Compound & Space group & System & Theory & Remark & Result & expt. \\
\hline
WTlOIBr3 & Cm, no. 8 & - & r²SCAN+rVV10 & - & formation energy from the elements -1.15 eV per atom & - \\
α-GeTe & R3m & -0.5% biaxial strain in the (0001) plane & DFT-PBEsol & - & V/N 26.0 Å³/atom & unstrained GeTe (Fm-3m): volume = 27.16 Å³/atom (diffraction) \\
Sr2MnSO6 & Fm-3m & - & DFT-r2SCAN & not the ground state & electron band mass 0.38 m0 & - \\
RbHS & Cmcm & +1% biaxial strain in the (001) plane & BEEF-vdW & - & V/N 28.4 Å³/atom & - \\